NdFeO3 in Pnma
functional: HSE06
remark: 4f moments left out
m_spin(Fe): 3.98 μB
expt.: ordered moment 4.57 μB (for Fe, 43 K, neutron powder diffraction)

V6BaO11 in P63/mmc
functional: vdW-DF3-opt2
m_spin(V): 1.13 μB

Fe2CoGa in F-43m
functional: BLYP
formation energy per atom: -0.1 eV/atom

SnZr2C MAX phase in P63/mmc
functional: vdW-DF-cx
C33: 250 GPa
C44: 100 GPa
C66: 85.4 GPa

rutile-type FeF2
functional: MS2
unit-cell edge length a: 4.670 Å
lattice constant c: 3.331 Å
expt.: a = 4.694 Å

B1 TiC
functional: r2SCAN+D3
unit-cell edge length a: 4.309 Å
expt.: a = 4.318 Å (298 K)

hcp Sc
functional: r2SCAN
magnetic moment per atom: 0.7 μB/atom

GaSb, structure relaxed with r2SCAN+rVV10
functional: B3LYP
computed min. direct gap: 0.91 eV
expt.: band gap 0.72 eV (sphalerite)